Simulation summary

rhombohedral SrAl2HfO6 (space group R32, no. 155); DFT-PBE; volume per atom: 10.5 Å3/atom
monoclinic S (space group C2/m, no. 12); DFT (LDA); volume per atom: 16.4 Å3/atom [measured: S (Fddd): volume = 25.76 Å³/atom (298 K, diffraction)]
orthorhombic Sr2ScTaO6 (space group Pmm2, no. 25); SevenNet-l3i5 (machine-learned potential); volume per atom: 13.7 Å3/atom
orthorhombic ordered Ga0.5Al0.5As0.5Sb0.5 (space group Pmm2, no. 25); optB88-vdW; volume per atom: 27.0 Å3/atom
Co9S8 (space group Fm-3m), -1% uniaxial strain along [001]; DFT (LDA); volume per atom: 12.9 Å3/atom [measured: unstrained Co9S8 (Fm-3m): volume = 14.39 Å³/atom (diffraction)]
orthorhombic Hf3TaSi8 (space group C222, no. 21); DFT-PBE; volume per atom: 15.8 Å3/atom
orthorhombic ordered Ta0.75Nb0.25C (space group Pmmm, no. 47), +0.75% uniaxial strain along [001]; DFT-PBE; volume per atom: 11.3 Å3/atom
rhombohedral ZnScAlSe4 (space group R3m, no. 160), at 4 GPa; DFT-PBEsol; volume per atom: 21.9 Å3/atom
tetragonal MgAlCH (space group P4/mmm, no. 123); DFT-PBEsol; volume per atom: 9.9 Å3/atom
ZrTiSiGe (space group Pm); PET-MAD-S 1.6 (machine-learned potential); volume per atom: 16.9 Å3/atom
trigonal Cu2Al3 (space group P-3m1, no. 164), -1.6% biaxial strain in the (0001) plane; PET-OMat-S (machine-learned potential); volume per atom: 14.5 Å3/atom
orthorhombic PtPdSi2 (space group Pmc21, no. 26), -2% uniaxial strain along [001]; rev-vdW-DF2; volume per atom: 15.1 Å3/atom
rhombohedral GaLuO3 (space group R32, no. 155); MACE-MPA-0+D3(BJ) (machine-learned potential); volume per atom: 11.6 Å3/atom
ZrTi (space group Pm-3m); DFT (LDA); volume per atom: 18.5 Å3/atom
monoclinic SnGe2Se3 (space group C2/m, no. 12); DFT (LDA); volume per atom: 22.6 Å3/atom
tetragonal ordered Sn0.5Si0.5C (space group P-4m2, no. 115), +1.6% uniaxial strain along [100]; PET-MAD-S 1.6 (machine-learned potential); volume per atom: 13.1 Å3/atom